| crystal | space group | system | experiment | method | remark | result |
|---|---|---|---|---|---|---|
| cubic perovskite SrFeO3 | Pm-3m | +1.5% uniaxial strain along [001] | unstrained SrFeO3 (cubic perovskite, Pm-3m): highest zone-centre phonon = 559 cm⁻¹ (300 K, far-infrared ellipsometry) | MACE-MPA-0 (machine-learned potential) | without LO-TO splitting | maximum zone-center phonon frequency (no LO-TO splitting) 418 cm-1 |
| Ga<sub>4</sub>SrO<sub>7</sub> | C2/c | +0.75% uniaxial strain along [010] | - | PBEsol | - | strain energy per atom 0.283 meV per atom; uniaxial normal stress (compression negative) 0.861 GPa |
| Zr3N4 | C2/m | - | Zr3N4 (I-43d): volume = 10.94 Å³/atom (diffraction) | PBEsol | - | atomic volume 13.3 A^3/atom |
| Ga<sub>5</sub>P<sub>4</sub>Sb | R3m | - | - | mBEEF | doubtful: the gap is so narrow that the bands may be inverted | reciprocal of the direction-averaged inverse hole effective mass 0.192 mₑ |
| Sn<sub>2</sub>CuNiCo | P3m1 | -1% biaxial strain in the (11-20) plane | - | CHGNet 0.3.0 (machine-learned potential) | - | strain energy per atom 1.122 meV per atom; mean in-plane stress σ<sub>∥</sub> (positive = tensile) -1.119 GPa |
| Ga2B5As2Sb5 | R3m | - | - | vdW-DF3-opt2 | doubtful: it includes the strain energy of another functional's geometry | ΔH<sub>f</sub> 0.36 eV/atom |
| Pt<sub>3</sub>TeS<sub>2</sub>Se<sub>3</sub> | Cm | - | - | rVV10 | - | ΔH<sub>f</sub> -0.37 eV/atom |
| Al<sub>4</sub>Pt<sub>2</sub>MoTa | Pmmm | - | - | r²SCAN+SOC | - | atomic volume 15.2 A^3/atom |
| PbCdSSe | P3m1 | - | - | HSE06 | - | calculated E<sub>g</sub>^dir 1.833 eV; reciprocal of the direction-averaged inverse hole effective mass 1.011 mₑ |
| AgCsPo | P4/nmm | +1% biaxial strain in the (001) plane | - | PET-MAD-S 1.6 (machine-learned potential) | without LO-TO splitting | maximum zone-center phonon frequency (no LO-TO splitting) 86 cm-1 |
| AuPtScMg | F-43m | - | - | r²SCAN+rVV10 | - | N(E) within ~0.2 eV of E<sub>F</sub> 0.456 states/eV per atom; mean Fermi velocity ⟨v<sub>F</sub>⟩ 8.728 10⁵ m/s |
| Li4NCl | R-3m | +1% biaxial strain in the (0001) plane, other dimensions held | - | LDA | - | m<sub>e</sub>* 0.42 mₑ |
| Mo2PtB2 | Immm | - | - | LDA | - | N(E) within ~0.2 eV of E<sub>F</sub> 0.434 states/eV per atom |
| PbRu<sub>2</sub>Cr | R-3m | - | - | PBEsol | - | net magnetic moment μ 0.00 μB per atom |
| In2AlGaP3As | Cm | +1% biaxial strain in the (010) plane, other dimensions held | - | r2SCAN | doubtful | mean clamped-ion dielectric constant 9.547; directionally averaged long-wavelength refractive index 3.090 |
| ZnCaLiF<sub>6</sub> | P312 | - | - | PBEsol | - | ΔH<sub>f</sub> -2.70 eV/atom |
| V<sub>2</sub>NbTa<sub>3</sub>N<sub>6</sub> | P-6 | - | - | HSE06 | - | atomic volume 10.5 A^3/atom |
| PtRhMoW | Pmmm | - | - | HSE06 | - | atomic volume 14.7 A^3/atom |
| Mo3RuN4 | P-3m1 | - | - | r²SCAN-L | - | atomic volume 10.1 A^3/atom |
| BiZnTi | I4/mmm | - | - | PET-OMat-S (machine-learned potential) | - | K<sub>0</sub> 60 GPa |
| SrMgSi | F-43m | - | - | PBEsol | - | atomic volume 27.8 A^3/atom |
| Cd<sub>2</sub>SiTe<sub>4</sub> | I-42m | - | - | r²SCAN+D4 | - | static relative permittivity 10.3 |
| AlGaSb2O8 | P2 | - | - | r2SCAN | without LO-TO splitting | maximum zone-center phonon frequency (no LO-TO splitting) 794 cm-1 |
| MgSr<sub>2</sub>S<sub>3</sub> | P-3m1 | - | - | PBEsol | - | calculated E<sub>g</sub>^dir 3.050 eV |
| GaY<sub>4</sub>N<sub>5</sub> | Immm | on the lattice of Sc4GaN5 | - | HSE06 | - | calculated energy gap 1.11 eV |
| Ga3Al4P3As4 | R3m | - | - | HSE06 | - | calculated energy gap 1.92 eV |
| LaBrI<sub>2</sub> | P2<sub>1</sub>/m | - | - | PBEsol | - | minimum optical phonon frequency ω<sub>min</sub> at the Γ point (imaginary modes negative) 58.49 cm-1; mean clamped-ion dielectric constant 5.535; directionally averaged long-wavelength refractive index 2.353 |
| LuSb2O4Cl | P4/mmm | (100)-plane biaxial strain: +0.8% | - | r2SCAN | - | minimum optical phonon frequency ω<sub>min</sub> at the Γ point (imaginary modes negative) 69.40 cm-1; mean clamped-ion dielectric constant 5.458; directionally averaged long-wavelength refractive index 2.336 |
| BaSr2ZnSi2O8 | P-3m1 | - | - | vdW-DF3-opt2 | - | m<sub>e</sub>* 0.39 mₑ |
| Ba<sub>2</sub>STe | R-3m | - | - | PBEsol+SOC | - | calculated energy gap 1.31 eV |
| Be<sub>4</sub>Hg<sub>2</sub>S<sub>3</sub>Se<sub>3</sub> | P3m1 | - | - | PBEsol | - | minimum optical phonon frequency ω<sub>min</sub> at the Γ point (imaginary modes negative) 24.71 cm-1 |
| Sn<sub>3</sub>Mg<sub>2</sub>O<sub>8</sub> | C2/m | - | - | OFR2 | - | atomic volume 12.4 A^3/atom |